Calculated properties

We ran LDA on trigonal BaS3Y2 in P-3m1, no. 164 and found that its V/N is 22.7 Å^3/atom.

We ran MACE-MPA-0 (machine-learned potential) on Mg4SSeTe2 in P3m1 and found that its bulk elastic modulus is 44 GPa.

We ran r2SCAN+D3(BJ) on KNO3 in R3m (-0.5% biaxial strain in the (10-10) plane) and found that its V/N is 14.3 Å^3/atom. As measured, unstrained KNO3 (R3m) has a volume of 15.53 Å³/atom (298 K, diffraction).

We ran HSE06 on tetragonal AgAlMg2O4 in I-42m, no. 121 and found that its calculated band gap is 2.69 eV.